Simulation summary

trigonal ordered MoS0.75Se1.25 (P3m1, trigonal); MACE-MPA-0+D3(BJ) (machine-learned potential); volume per atom: 19.3 A^3/atom
TiHf2Si6 (C222); DFT (LDA); volume per atom: 14.9 A^3/atom
trigonal ordered In0.5Ga0.5P (P3m1, trigonal), under uniaxial strain of -1% in the [0001] direction; DFT-PBEsol; volume per atom: 22.5 A^3/atom
monoclinic MoTi5C6 (C2/m, monoclinic); DFT (r2SCAN); volume per atom: 10.1 A^3/atom
cadmoselite (CdSe); SevenNet-l3i5 (machine-learned potential); volume per atom: 30.0 A^3/atom; vs experiment: volume 28.05 Å³/atom (diffraction)
MnTiO3 (R3c), -3% biaxial strain in the (0001) plane; DFT (r2SCAN); volume per atom: 10.3 A^3/atom; vs experiment: unstrained MnTiO3 (R-3): volume 10.89 Å³/atom (diffraction)
Sn2FeNbO6 (P4/mmm), at 1.5 GPa; PET-OMat-S (machine-learned potential); volume per atom: 13.0 A^3/atom
monoclinic Ni2Co5Fe7 (P2/m, monoclinic), (001)-plane biaxial strain: +2%; EAM (force field); volume per atom: 11.6 A^3/atom
rhombohedral Al2NP (R3m, rhombohedral), (0001)-plane biaxial strain: -0.75%; DFT-PBE; volume per atom: 15.1 A^3/atom
monoclinic ZrCu (Cm, monoclinic), (010)-plane biaxial strain: +1.5%; MACE-MPA-0 (machine-learned potential); volume per atom: 18.0 A^3/atom
tetragonal SnCoAg2 (P4/nmm, tetragonal); DFT-PBEsol; volume per atom: 16.0 A^3/atom
cubic GaAuScY (P-43m, cubic); PET-OMAD-S (machine-learned potential); volume per atom: 20.4 A^3/atom
monoclinic Mn3Cd2O8 (C2/m, monoclinic); PET-OMat-S (machine-learned potential); volume per atom: 11.9 A^3/atom; vs experiment: volume 11.22 Å³/atom (diffraction)
monoclinic BiCu4As3S4 (Pm, monoclinic); DFT-PBEsol; volume per atom: 20.0 A^3/atom
orthorhombic SnZnCdO4 (Imma, orthorhombic), (010)-plane biaxial strain: -0.8%; PET-MAD-S 1.6 (machine-learned potential); volume per atom: 12.6 A^3/atom
BaSrZrTiO6 (Pmmm); CHGNet 0.3.0 (machine-learned potential); volume per atom: 13.9 A^3/atom
orthorhombic ZnPb2O3 (Immm, orthorhombic); DFT-PBEsol; volume per atom: 15.3 A^3/atom
orthorhombic VW3S8 (Imm2, orthorhombic), under uniaxial strain of +0.5% in the [100] direction; DFT (LDA); volume per atom: 16.6 A^3/atom
TlGaSb2 (P-4m2); DFT-PBEsol; volume per atom: 32.4 A^3/atom
tetragonal ordered Si0.5Ge0.25Sn0.25 (P-4m2, tetragonal), (001)-plane biaxial strain: -2%; revPBE; volume per atom: 25.0 A^3/atom
monoclinic NiCoSi2 (P2_1, monoclinic); DFT (LDA); volume per atom: 10.5 A^3/atom
orthorhombic CuBa2Tl2O6 (Cmce, orthorhombic); PBE+D3; volume per atom: 16.6 A^3/atom; vs experiment: volume 15.87 Å³/atom (diffraction)
La2Pd2ZnSn (Pc), +2.4% biaxial strain in the (100) plane; PET-OMAD-S (machine-learned potential) (remark: doubtful: it relaxed to a cell whose proportions differ from the given one's by over 8%); volume per atom: 23.4 A^3/atom
orthorhombic TaMoSi2 (Pmm2, orthorhombic), at 2.5 gigapascals; DFT (r2SCAN); volume per atom: 14.7 A^3/atom
tetragonal MgKAs (P4/nmm, tetragonal), (100)-plane biaxial strain: +3%; PET-OMAD-S (machine-learned potential); volume per atom: 27.7 A^3/atom
orthorhombic GaInNSb (Pmc2_1, orthorhombic), under uniaxial strain of -2% in the [001] direction; PET-OMAD-S (machine-learned potential); volume per atom: 20.8 A^3/atom
orthorhombic MoNbO5 (Amm2, orthorhombic), (001)-plane biaxial strain: +2.4%; PET-OMat-S (machine-learned potential); volume per atom: 14.6 A^3/atom
tetragonal SnCuAl2 (P4mm, tetragonal); PET-MAD-S 1.6 (machine-learned potential); volume per atom: 17.2 A^3/atom
monoclinic NbHfSi2O8 (P2, monoclinic), under uniaxial strain of -1.2% in the [100] direction; DFT-PBE; volume per atom: 11.0 A^3/atom
Ti2V2Si3Hf (Pm); DFT-PBE; volume per atom: 15.0 A^3/atom
GeSi2N4 (Pm), +1.5% uniaxial strain along [100]; GFN1-xTB (tight binding); volume per atom: 11.9 A^3/atom
GeSi5N8 (Pm), +0.5% biaxial strain in the (010) plane; DFT-PBEsol; volume per atom: 10.9 A^3/atom